Within PET-OMAD-S (machine-learned potential), Pb substituting for Ga (next to 4 Bi) in InGa2SbBi2 (space group P3m1) (1 in 8) is found to have a substitution energy of 0.35 eV. Within GFN1-xTB (tight binding), SnC2Si9 (space group Cm) is found to have a volume of 17.6 Å³/atom. Within DFT (PBEsol), a (110)-oriented film of SnSe (ca. 11 Å thick, outermost selenium exchanged for sulfur) is found to have a mean distance to the nearest neighbour of 2.806 Å, a height between the outermost atoms of 8.115 Å and a distance from a replaced site to the nearest atom of the rest of the film of 2.707 Å. Within DFT-LDA, a (110)-oriented ZrInCN surface (space group P4/mmm) (film 4.6 angstroms in thickness) is found to have a work function of 4.13 eV. A neutral Hf monovacancy in TiHf3N4 (space group Pm-3m) (supercell of 32 atoms) was studied in DFT (PBEsol), where its density of states within about 0.4 eV of the Fermi level equals 0.349 states/eV per atom. The neutral In self-interstitial in InAgS2 (space group Fdd2) (-1% biaxial strain in the (110) plane, 32-atom supercell) was studied in DFT (r2SCAN), where its calculated widest gap near the Fermi level equals 0.816 eV and its calculated gap between filled and empty levels equals 0.000 eV. Measurements on undoped InAgS2 (phase not stated) find a band gap of 1.87 eV (approximate). AlInCdO4 (space group R3m) was studied in DFT (PBE) (remark: doubtful), where its mean electronic relative permittivity equals 4.686 and its long-wavelength refractive index (mean over directions) equals 2.165. Al6Sr4O13 (space group I-43m) was studied in DFT (PBEsol), where its mean electron mass equals 0.45 m_e. Within DFT (PBEsol), a neutral Pb antisite on the Hf site in Pb2MoZrHf2 (space group C2/m) (supercell of 36 atoms) is found to have a density of states within about 0.4 eV of the Fermi level of 0.631 states/eV per atom. a (11-20)-oriented L11 CuNi surface (film 7.4 angstroms in thickness) was studied in DFT (r2SCAN), where its density of states within about 0.2 eV of the Fermi level equals 0.755 states/eV per atom, its spin polarisation near the Fermi level equals -60.19 % and its largest spin moment on one atom equals 0.684 μB. Within PET-MAD-S 1.6+D3(BJ) (machine-learned potential), BiSbSeTe2 (space group R3m) is found to have an elastic constant C44 of 20.23 GPa and a Poisson's ratio (Hill average) of 0.273. Within DFT (PBEsol), a neutral Ba monovacancy in SnNbBa2O6 (space group P4/mmm) (supercell of 30 atoms) (remark: doubtful) is found to have a density of states within about 0.4 eV of the Fermi level of 0.066 states/eV per atom. SnPbSSe (space group R3m) was studied in MACE-MPA-0 (machine-learned potential) (remark: without LO-TO splitting), where its top optical phonon equals 177 cm-1. Within DFT-LDA, N substituting for C in SiC (space group I4/mmm) ((001)-oriented, in-plane biaxial strain of +2%, 1 of 16 sites doped) is found to have a substitution energy of -2.46 eV. Within MACE-MPA-0 (machine-learned potential), Al2CO (space group R3m) is found to have a volume of 11.6 Å³/atom. A sheet of SnGeSb4Se8 (space group Cm) (1 layer) was studied in PET-OMat-S+D3(BJ) (machine-learned potential), where its cleavage energy equals 0.43 J/m2. a (10-10)-oriented 2H-AlN surface (film 21.4 angstroms in thickness) was studied in PBE+D3(BJ), where its ionization energy equals 5.59 eV. Experimentally, AlN (P63mc) has an ionisation energy of 9.5 eV (air-exposed epitaxial film, unchanged after sputter and anneal, synchrotron ARUPS). a (11-20)-oriented GdLiSe2 surface (space group R-3m) (film 6.1 angstroms in thickness) was studied in DFT (PBEsol), where its mean distance to the nearest neighbour equals 2.698 Å, its distance between the film's outermost nuclei equals 4.118 Å and its shortest distance between two atoms equals 2.574 Å. Within SevenNet-0 (machine-learned potential), a (101)-oriented Ni2SrAs2 surface (space group I4/mmm) (film 3.9 angstroms in thickness) is found to have a surface energy of 0.59 J/m2. Within rSCAN, a neutral P monovacancy (next to 4 Al) in Al4GaInP6 (space group C222) (supercell of 24 atoms) is found to have a calculated widest gap near the Fermi level of 0.632 eV and a calculated gap between filled and empty levels of 0.000 eV. Within DFT-LDA, a (100)-oriented Pb5Se3Te2 surface (space group C2/m) (film 12.7 angstroms in thickness) (remark: doubtful: it includes the strain energy of another functional's geometry) is found to have a surface energy of 0.46 J/m2. ZnCdMg2O4 (space group Cm) was studied in RPBE, where its calculated widest gap near the Fermi level equals 1.401 eV and its calculated gap between filled and empty levels equals 1.401 eV. Within DFT (PBE), KI (space group Pm-3m) is found to have a lattice constant a of 4.332 Å, a density of 3.390 g/cm³, a mean distance to the nearest neighbour of 3.752 Å and a shortest distance between two atoms of 3.752 Å. Experimentally, KI (Fm-3m) has a density of 3.13 g/cm³ (theoretical density). Within MACE-MPA-0 (machine-learned potential), NiIrSi2 (space group Pmn21) is found to have a volume of 13.4 Å³/atom. a (111)-oriented W surface (space group Im-3m) (film 5.5 angstroms in thickness) was studied in PET-OMAD-S (machine-learned potential), where its surface energy equals 3.67 J/m2. Experiment gives W (Im-3m) a mean surface energy of 2.9 J/m² (crystal-vapor). Within hybrid DFT (HSE06), a (010)-oriented GeSiO4 surface (space group P2_12_12) (film 4.7 angstroms in thickness) is found to have a calculated smallest direct gap of 5.487 eV. A sheet of GeSSe (space group P3m1) (1 layer) was studied in PBE+D3(BJ), where its energy of formation equals -0.17 eV/atom. The (110) surface of MgGeP2 (space group I-42d) (8.2 Å film) was studied in SCAN (remark: doubtful: it includes the strain energy of another functional's geometry), where its surface energy equals 0.84 J/m2. Within DFT (PBE), a (110)-oriented zinc-blende InP surface (film 4.2 angstroms in thickness) is found to have an electron affinity of 3.60 eV. In the lab, it shows an electron affinity of 4.4 eV ((110) face, derived from the photoelectric threshold). Within PBE+D3(BJ), a neutral W antisite on the Mo site in MoWS4 (space group R3m) (supercell of 24 atoms) is found to have a mean outward shift of the defect site's first shell of neighbours of 0.002 Å and a largest shift of a host atom of 0.005 Å. Within GLLB-SC, the (110) surface of AlSb (space group F-43m) (4.4 Å film) is found to have a calculated smallest direct gap of 2.665 eV. Measurements on bulk AlSb (zincblende, F-43m) find a smallest direct gap of 2.3 eV (295 K, critical point E0, electroreflectance). Within DFT (PBEsol), InAuO2 (space group R-3m) is found to have a density of states within about 0.4 eV of the Fermi level of 0.170 states/eV per atom.